Crystal  Space group  System  lab value  Method  Result
CdIn₂Se₄  #39  -  CdIn2Se4 (tetragonal pseudocubic, P-42m): density = 5.54 g/cm³  DFT (PBEsol)  cell length a 8.276 angstrom; b lattice parameter 8.255 angstrom; c-axis lattice parameter 11.56 angstrom; ρ 5.533 g/cm3; average nearest-neighbor distance 2.591 angstrom; average bond length from Cd to its 4 closest atoms 2.645 angstrom
YAlO₃  #167  -  YAlO3 (orthorhombic perovskite, Pnma): density = 5.35 g/cm³  DFT (PBE)  cell length a 5.305 angstrom; c-axis lattice parameter 12.75 angstrom; ρ 5.254 g/cm3; average nearest-neighbor distance 1.975 angstrom; minimum nearest-neighbour distance 1.908 angstrom
MgCdSTe  #160  -  -  DFT (PBEsol)  cell length a 4.308 angstrom; c-axis lattice parameter 21.16 angstrom
Mg4ZnO5  R-3m  Ag substituting for Mg (site 2 of 2), 1 in 16  -  DFT (PBEsol)  cell length a 3.007 angstrom; c-axis lattice parameter 36.75 angstrom; average nearest-neighbor distance at the 6-coordinate dopant site 2.240 angstrom; volume change per atom 1.860 %
cinnabar (HgS)  P3221  -  a = 4.146, c = 9.497 Å (cinnabar)  PBE+D3(BJ)  cell length a 4.162 angstrom; c-axis lattice parameter 9.508 angstrom
ZrWS2Se2  P3m1  Cl substituting for S (next to 3 Zr), 25% Cl  -  PBE+D3(BJ)  cell length a 3.374 angstrom; c-axis lattice parameter 12.48 angstrom; average nearest-neighbor distance at the 3-coordinate dopant site 2.611 angstrom; volume change per atom -0.114 %
GaAl₅P₆  #1  -  -  DFT (PBEsol)  cell length a 3.868 angstrom; b lattice parameter 6.691 angstrom; c-axis lattice parameter 10.22 angstrom
Cd₃S₂Se  #119  -  -  DFT (PBE)  cell length a 4.254 angstrom; c-axis lattice parameter 18.04 angstrom; ρ 4.886 g/cm3; average nearest-neighbor distance 2.591 angstrom; average bond length from Se to its 4 closest atoms 2.664 angstrom
In₂GaAlO₆  #187  zinc-on-aluminum substitution (Zn_Al), 1/4 substitution  -  DFT (PBEsol)  cell length a 3.311 angstrom; c-axis lattice parameter 11.99 angstrom; average nearest-neighbor distance at the 5-coordinate dopant site 2.007 angstrom; volume change per atom 1.138 %
MoTe₄Br  #2  -  -  r2SCAN+D3(BJ)  cell length a 6.844 angstrom; b lattice parameter 7.873 angstrom; c-axis lattice parameter 7.927 angstrom; ρ 6.249 g/cm3; average nearest-neighbor distance 2.757 angstrom; average interlayer distance d 6.573 angstrom
SrSnO₂  -  ultrathin sheet  -  DFT (PBE)  cell length a 4.305 angstrom; average nearest-neighbor distance 2.347 angstrom; separation of the outermost nuclei along the surface normal 1.891 angstrom; average bond length from Sr to its 4 closest atoms 2.343 angstrom
Mg₅Zn₂O₇  #139  gallium-on-magnesium substitution (Ga_Mg) (site 1 of 3), with 20% gallium  -  DFT (PBE)  cell length a 3.048 angstrom; c-axis lattice parameter 30.75 angstrom; average nearest-neighbor distance at the 6-coordinate dopant site 2.222 angstrom; volume change per atom 4.422 %
orthorhombic ZnSiN₂  -  -  a = 5.246, b = 6.28, c = 5.022 Å (powder XRD, on the paper's own axes)  DFT (PBEsol)  cell length a 5.237 angstrom; b lattice parameter 6.236 angstrom; c-axis lattice parameter 5.026 angstrom; ρ 4.916 g/cm3; average nearest-neighbor distance 1.814 angstrom; minimum nearest-neighbour distance 1.741 angstrom
CaIn₂  #194  -  a = 4.9, c = 7.75 Å (CaIn2 type)  DFT (PBEsol)  cell length a 4.867 angstrom; c-axis lattice parameter 7.625 angstrom
TaNb₂N₃  #187  oxygen-on-nitrogen substitution (O_N) (next to 6 Nb), with 8.33% oxygen  -  r2SCAN meta-GGA  cell length a 2.946 angstrom; c-axis lattice parameter 8.658 angstrom; average nearest-neighbor distance at the 6-coordinate dopant site 2.252 angstrom; volume change per atom 0.135 %
In2TeSe  -  sheet  -  r2SCAN meta-GGA  cell length a 4.193 angstrom; b lattice parameter 21.70 angstrom; average nearest-neighbor distance 2.718 angstrom; separation of the outermost nuclei along the surface normal 5.706 angstrom; average bond length from In to its 4 closest atoms 2.765 angstrom
Y3SiF5  P-62m  -  -  DFT (PBEsol)  cell length a 6.848 angstrom; c-axis lattice parameter 3.798 angstrom
Ba₃AlAs₃  #64  potassium-on-barium substitution (K_Ba) (7-fold site), 1/12 substitution  -  DFT (PBEsol)  cell length a 19.73 angstrom; b lattice parameter 6.805 angstrom; c-axis lattice parameter 13.19 angstrom; average nearest-neighbor distance at the 7-coordinate dopant site 3.445 angstrom; volume change per atom -0.232 %
Si₇C₃  #8  -  -  DFT (PBE)  cell length a 5.639 angstrom; b lattice parameter 3.256 angstrom; c-axis lattice parameter 14.82 angstrom
SrSnS₃  #62  lead-on-tin substitution (Pb_Sn), 1/8 substitution  -  DFT (PBEsol)  cell length a 8.090 angstrom; b lattice parameter 3.889 angstrom; c-axis lattice parameter 14.16 angstrom; average nearest-neighbor distance at the 6-coordinate dopant site 2.692 angstrom; volume change per atom 0.586 %
In₅P₃As₂  #160  -  -  DFT (PBEsol)  cell length a 4.216 angstrom; c-axis lattice parameter 51.65 angstrom; ρ 5.117 g/cm3; average nearest-neighbor distance 2.568 angstrom; minimum nearest-neighbour distance 2.547 angstrom
HfZrN₂I₂  #160  -  -  PBE+D3(BJ)  cell length a 3.690 angstrom; c-axis lattice parameter 31.18 angstrom
Ge₃N₄  #220  oxygen-on-nitrogen substitution (O_N), 1/16 substitution  -  DFT (PBE)  cell length a 6.920 angstrom; average nearest-neighbor distance at the 3-coordinate dopant site 1.955 angstrom; volume change per atom 2.067 %
Mg₃H₂Cl₄  #139  -  -  DFT (PBEsol)  cell length a 7.299 angstrom; c-axis lattice parameter 7.261 angstrom; ρ 1.860 g/cm3; average nearest-neighbor distance 2.134 angstrom; minimum nearest-neighbour distance 1.815 angstrom
CdHg5S6  Pm  -  -  DFT (PBE)  cell length a 7.321 angstrom; b lattice parameter 4.232 angstrom; c-axis lattice parameter 10.36 angstrom; β angle of the conventional unit cell 90.05 deg
ZrPCl  P3m1  Se substituting for Cl, under +2.4% of biaxial strain in the (0001) plane, 1 in 9  -  PBE+D3(BJ)  cell length a 3.744 angstrom; c-axis lattice parameter 5.788 angstrom; average nearest-neighbor distance at the 3-coordinate dopant site 2.729 angstrom; volume change per atom -1.351 %
PtNi₃GeSi₃  #6  palladium-on-nickel substitution (Pd_Ni) (next to 2 Ge, 4 Ni and 4 Si), with 16.7% palladium  -  DFT (PBEsol)  cell length a 5.323 angstrom; b lattice parameter 3.455 angstrom; c-axis lattice parameter 5.793 angstrom; average nearest-neighbor distance at the 10-coordinate dopant site 2.580 angstrom; volume change per atom 2.887 %
CuPt-ordered InGaAs2  R3m  Sn substituting for In, under +0.8% of biaxial strain in the (0001) plane ({111} on the underlying cubic axes), 25% Sn  -  DFT (PBE)  cell length a 4.257 angstrom; c-axis lattice parameter 20.90 angstrom; average nearest-neighbor distance at the 4-coordinate dopant site 2.692 angstrom; volume change per atom 1.151 %
InAlNSb  #160  -  -  DFT (PBE)  cell length a 3.941 angstrom; c-axis lattice parameter 19.87 angstrom
MgCdZnO₃  #156  -  -  DFT (PBEsol)  cell length a 3.318 angstrom; c-axis lattice parameter 8.325 angstrom; ρ 5.232 g/cm3; average nearest-neighbor distance 1.998 angstrom; minimum nearest-neighbour distance 1.949 angstrom
SnGe  #156  -  -  DFT (PBEsol)  cell length a 4.312 angstrom; c-axis lattice parameter 10.69 angstrom
ThSiS  #139  arsenic-on-silicon substitution (As_Si), 1/10 substitution  -  r2SCAN meta-GGA  cell length a 3.925 angstrom; c-axis lattice parameter 17.13 angstrom; average nearest-neighbor distance at the 8-coordinate dopant site 2.975 angstrom; volume change per atom 0.201 %